| Formula | Symmetry | System | Method | Remark | Result | measured |
|---|---|---|---|---|---|---|
| zinc-blende BrCu | - | [110] axis strained uniaxially by +1.6% | BLYP | - | lowest optical phonon at the zone centre (negative if imaginary) 102.4 cm⁻¹ | - |
| MgCu2-type Be2Ti | - | pressurized to 9 GPa | DFT (r2SCAN) | - | elastic constant C44 143.1 GPa; largest spin moment on one atom 0.835 μB | - |
| Ge3HfO8 | C2/m | - | DFT (PBEsol) | - | hole mass (harmonic mean over directions) 1.489 m_e | - |
| MoO4Sn | Cmmm | shear strain of +3.6% between the [010] and [100] directions | DFT (r2SCAN) | - | largest spin moment on one atom 1.632 μB | - |
| CaCN2 | R-3m | +2.4% uniaxial strain along [11-20] | DFT (PBE) | - | volume 15.1 Å³ per atom | unstrained CaCN2 (R-3m): volume 14.54 Å³/atom (diffraction) |
| Mg4SSeTe2 | Pm | pressurized to 1.5 GPa | PBE+D3+SOC | doubtful | hole mass (harmonic mean over directions) 0.673 m_e | - |
| Al4As4InSb | Imm2 | [100] axis strained uniaxially by +2.4% | DFT (LDA) | - | volume 24.9 Å³ per atom | - |
| HfS4Sn | P-3m1 | +1.2% isotropic strain within the (0001) plane | PET-OMat-S+D3(BJ) (machine-learned potential) | - | volume 22.4 Å³ per atom | - |
| wurtzite SZn | P63mc | - | DFT (PBE) | - | volume 20.1 Å³ per atom | volume 19.81 Å³/atom (diffraction) |
| Ge3Ni2Pt2Si | Pm | +1% [001] uniaxial strain, lateral dimensions fixed | MACE-MPA-0 (machine-learned potential) | - | energy relative to the unstrained cell 0.765 meV/atom; uniaxial stress, positive in tension 1.631 GPa | - |
| fcc Au | - | pressurized to 2 GPa | DFT (PBEsol) | - | lattice constant a 4.067 Å; density 19.45 g/cm³; mean distance to the nearest neighbour 2.876 Å; shortest distance from Au to its first shell of neighbours 2.876 Å; longest distance from Au to its first shell of neighbours 2.876 Å; change in volume -1.092 % | Au (fcc, Fm-3m) at ambient pressure: a = 4.07 Å (298 K); Au (native gold, Fm-3m) at ambient pressure: density 19.3 g/cm³ |
| rutile TiO2 | P42/mnm | +3.6% shear strain between [110] and [001] | GFN1-xTB (tight binding) | - | hole mass (harmonic mean over directions) 0.857 m_e; energy relative to the unstrained cell 3.848 meV/atom; shear stress 3.704 GPa | unstrained TiO2 (anatase, I41/amd): hole mass 0.8 m_e (298 K) |
| HfO4Zr | R-3m | - | DFT (r2SCAN) | doubtful: it includes the strain energy of another functional's geometry | energy of formation -3.79 eV per atom | - |
| SrAl2SnO6 | I-42m | - | PBE+D3 | - | computed band gap 1.02 eV | - |
| WMo3S6Se2 | Pm | +1% uniaxial strain along [010] | PBE+D3(BJ) | - | computed smallest direct gap 1.329 eV | - |
| Co3FeNi3Pt | Pmm2 | [010] axis strained uniaxially by -2.4% | DFT (PBEsol) | - | lattice constant a 2.555 Å; lattice constant b 7.893 Å; lattice constant c 4.402 Å; density 11.29 g/cm³; mean distance to the nearest neighbour 2.422 Å; shortest distance from Co to its first shell of neighbours 2.384 Å | - |
| O2Ta | - | two-dimensional structure | DFT (LDA) | - | work function 7.14 eV | - |
| Ag2Al2Cu | R3m | - | DFT (PBEsol) | - | density of states within about 0.2 eV of the Fermi level 0.233 states/eV per atom; Drude plasma energy (mean over directions) 7.221 eV; Drude plasma energy (in the basal plane) 7.074 eV; Drude plasma energy (along c) 7.507 eV; resistivity times mean free path, ρλ (mean over directions) 10.38 10⁻¹⁶ Ω m²; resistivity times mean free path, ρλ (in the basal plane) 10.35 10⁻¹⁶ Ω m² | - |
| GaInTe2 | R3m | - | MACE-MPA-0+D3(BJ) (machine-learned potential) | - | energy of formation -0.30 eV per atom | - |
| HfO8Ru2Ti | P4mm | - | optB88-vdW | doubtful | mean electron mass 1.93 electron masses | - |
| AgCuCr2O4 | C2/m | +6.75% shear strain between [100] and [010] | r2SCAN0 | - | net moment 0.75 μB per atom | - |
| AgLaOSe | P3m1 | - | MACE-MPA-0 (machine-learned potential) | doubtful; without LO-TO splitting | top optical phonon 238 cm⁻¹ | - |
| Ba3O9Ti2Zr | Pmm2 | pressurized to 5 GPa | DFT (PBEsol) | doubtful | hole mass (harmonic mean over directions) 1.247 m_e | - |
| Cu5Mo2Ti3 | P3m1 | - | LDA+SOC | - | density of states within about 0.2 eV of the Fermi level 0.985 states/eV per atom | - |
| Mg4S3Te | Pm | [010] axis strained uniaxially by +1.5% | RPBE | - | computed smallest direct gap 2.413 eV | - |
| GeO4Zr | P21/m | [010] axis strained uniaxially by -2% | DFT (PBE) | - | hole mass (harmonic mean over directions) 2.335 m_e; energy relative to the unstrained cell 2.696 meV/atom; uniaxial stress, positive in tension -3.382 GPa | - |
| Li6In5Sn | P3m1 | - | DFT (PBE) | - | density 4.805 g/cm³; mean distance to the nearest neighbour 2.946 Å; lattice constant a 4.969 Å; lattice constant c 11.87 Å; mean distance from the Sn site to its 8 nearest neighbours 3.023 Å | - |
| Ca3SiSe | P3m1 | - | PET-OMat-S (machine-learned potential) | - | energy of formation -0.81 eV per atom | - |
| InN5Sc2Y2 | Immm | pressurized to 6 GPa | MACE-MPA-0 (machine-learned potential) | - | volume 12.8 Å³ per atom | - |
| MgO4Zn3 | Pmm2 | pressurized to 20 GPa | DFT (PBEsol) | - | lattice constant a 3.134 Å; lattice constant b 6.233 Å; lattice constant c 4.334 Å; density 5.580 g/cm³; mean distance to the nearest neighbour 1.896 Å; shortest distance from Mg to its first shell of neighbours 1.883 Å | - |
| AgAu2InSn | P3m1 | -2.4% isotropic strain within the (10-10) plane | DFT (PBE) | - | volume 22.4 Å³ per atom | - |
| WSiC2 | P3m1 | P3m1 order with 25% unlike pairs | DFT (PBEsol) | - | volume 11.5 Å³ per atom | - |